DFT results

DFT-LDA gives Ru2GeSi (P4/mmm) a density of states within about 0.2 eV of the Fermi level of 0.149 states/eV per atom.
GGA-PBE gives white tin (tin) ((001)-plane biaxial strain: +4.5%, cell clamped out of plane) a density of states within about 0.2 eV of the Fermi level of 0.570 states/eV per atom, a mean Fermi velocity of 11.67 10⁵ m/s, an energy relative to the unstrained cell of 35.05 meV/atom, a mean in-plane stress, positive in tension of 3.905 GPa, a Drude plasma energy (mean over directions) of 8.636 eV and a Drude plasma energy (in the basal plane) of 9.010 eV.
r2SCAN meta-GGA predicts that AlB2-type zirconium diboride (P6/mmm, hexagonal) ((10-10) biaxial strain, ε = -1%) has a density of states within about 0.2 eV of the Fermi level of 0.099 states/eV per atom, an energy relative to the unstrained cell of 3.958 meV/atom and a mean in-plane stress, positive in tension of -6.293 GPa.
GGA-PBEsol gives ordered W0.5Mo0.5 (Cmmm, orthorhombic) a density of states within about 0.2 eV of the Fermi level of 0.543 states/eV per atom, a mean Fermi velocity of 7.824 10⁵ m/s, a Drude plasma energy (mean over directions) of 8.131 eV and a resistivity times mean free path, ρλ (mean over directions) of 6.928 10⁻¹⁶ Ω m².
GGA-PBEsol predicts that ZrNbSi (P3m1, trigonal) has a density of states within about 0.2 eV of the Fermi level of 0.635 states/eV per atom, a mean Fermi velocity of 4.414 10⁵ m/s, a shear modulus (Hill average) of 34.30 GPa, a Young's modulus (Hill average) of 94.48 GPa, an elastic constant C11 of 176.5 GPa and an elastic constant C12 of 89.12 GPa.
GGA-PBEsol gives AgZnP (F-43m, cubic) a density of states within about 0.2 eV of the Fermi level of 0.086 states/eV per atom, an elastic constant C11 of 117.0 GPa, an elastic constant C12 of 79.96 GPa and an elastic constant C44 of -9.97 GPa.
rSCAN gives Rb (Im-3m) a density of states within about 0.2 eV of the Fermi level of 0.875 states/eV per atom and a mean Fermi velocity of 7.689 10⁵ m/s.
GGA-PBEsol predicts that RuCuTi2 (P4/mmm, tetragonal) (with the lattice vectors of RuCuAl2) has a density of states within about 0.2 eV of the Fermi level of 0.882 states/eV per atom and a mean Fermi velocity of 2.793 10⁵ m/s.
GGA-PBEsol predicts that LuNiC2 (Amm2, orthorhombic) has a density of states within about 0.2 eV of the Fermi level of 0.269 states/eV per atom, a mean Fermi velocity of 3.934 10⁵ m/s, a Drude plasma energy (mean over directions) of 3.300 eV and a resistivity times mean free path, ρλ (mean over directions) of 20.56 10⁻¹⁶ Ω m².
LDA+SOC predicts that Ni3Si (Pm-3m) (remark: doubtful: the average over energy may be far from the value at the Fermi level itself, and can even change the other way) has a density of states within about 0.2 eV of the Fermi level of 0.553 states/eV per atom.
GGA-PBEsol predicts that beta-lithium aluminide (at 15 GPa) (remark: doubtful) has a density of states within about 0.2 eV of the Fermi level of 0.158 states/eV per atom.
GGA-PBEsol gives TiRu2Ga (P4/mmm, tetragonal) (with the lattice vectors of TiRu2Al) a density of states within about 0.2 eV of the Fermi level of 0.601 states/eV per atom, a mean Fermi velocity of 3.945 10⁵ m/s, a Drude plasma energy (mean over directions) of 4.977 eV, a Drude plasma energy (in the basal plane) of 4.410 eV, a Drude plasma energy (along c) of 5.952 eV and a resistivity times mean free path, ρλ (mean over directions) of 9.997 10⁻¹⁶ Ω m².
r2SCAN meta-GGA gives TiP2 (P6/mmm) a density of states within about 0.2 eV of the Fermi level of 0.682 states/eV per atom and a mean Fermi velocity of 5.611 10⁵ m/s.
r2SCAN meta-GGA predicts that hcp La (P63/mmc) (-2.25% biaxial strain in the (10-10) plane, other dimensions held) has a density of states within about 0.2 eV of the Fermi level of 1.676 states/eV per atom, a Drude plasma energy (mean over directions) of 5.083 eV, a resistivity times mean free path, ρλ (mean over directions) of 9.400 10⁻¹⁶ Ω m², an energy relative to the unstrained cell of 7.306 meV/atom and a mean in-plane stress, positive in tension of -1.475 GPa.
WC gives tetragonal lanthanum dicarbide ((001) biaxial strain, ε = +2.4%) a density of states within about 0.2 eV of the Fermi level of 0.341 states/eV per atom, a mean Fermi velocity of 7.340 10⁵ m/s, an energy relative to the unstrained cell of 13.00 meV/atom and a mean in-plane stress, positive in tension of 4.862 GPa.
GGA-PBEsol predicts that ordered W0.5Mo0.5N (Imm2, orthorhombic) has a density of states within about 0.2 eV of the Fermi level of 0.511 states/eV per atom, a mean Fermi velocity of 6.003 10⁵ m/s, a Drude plasma energy (mean over directions) of 7.346 eV and a resistivity times mean free path, ρλ (mean over directions) of 6.026 10⁻¹⁶ Ω m².
rSCAN predicts that PtCuAl4 (I422, tetragonal) has a density of states within about 0.2 eV of the Fermi level of 0.360 states/eV per atom.
vdW-DF-C09 gives rocksalt indium monotelluride ((111) biaxial strain, ε = -3%) a density of states within about 0.2 eV of the Fermi level of 0.452 states/eV per atom, a mean Fermi velocity of 10.04 10⁵ m/s and a mean in-plane stress, positive in tension of -2.036 GPa.
GGA-PBE gives V3Sn (Pm-3n, cubic) (with the lattice vectors of V3Ge) a density of states within about 0.2 eV of the Fermi level of 1.369 states/eV per atom and a largest spin moment on one atom of 0.000 μB.
r2SCAN meta-GGA gives CV2 (P-3m1, trigonal) a density of states within about 0.2 eV of the Fermi level of 0.408 states/eV per atom, a mean Fermi velocity of 2.426 10⁵ m/s, a Drude plasma energy (mean over directions) of 2.733 eV, a Drude plasma energy (in the basal plane) of 2.656 eV, a Drude plasma energy (along c) of 2.881 eV and a resistivity times mean free path, ρλ (mean over directions) of 22.12 10⁻¹⁶ Ω m².
optB88-vdW gives RuCu (P-6m2, hexagonal) a density of states within about 0.2 eV of the Fermi level of 1.317 states/eV per atom and a mean Fermi velocity of 3.521 10⁵ m/s.
SCAN gives C15 LaRu2 (Fd-3m, cubic) a density of states within about 0.2 eV of the Fermi level of 1.165 states/eV per atom.
GGA-PBEsol predicts that fcc iridium (shear strain of +3.6% between the [001] and [110] directions) has a density of states within about 0.2 eV of the Fermi level of 0.901 states/eV per atom, a mean Fermi velocity of 7.909 10⁵ m/s, a Drude plasma energy (mean over directions) of 10.77 eV, a resistivity times mean free path, ρλ (mean over directions) of 3.655 10⁻¹⁶ Ω m², an energy relative to the unstrained cell of 16.60 meV/atom and a shear stress of 10.55 GPa. In experiments on Ir (Fm-3m), the product of resistivity and mean free path is 3.8 10⁻¹⁶ Ω m² (film, 295 K, by Fuchs' model, Fuchs-Sondheimer fit of resistivity against thickness).
DFT-LDA predicts that C15 Pt2La (Fd-3m) has a density of states within about 0.2 eV of the Fermi level of 0.371 states/eV per atom.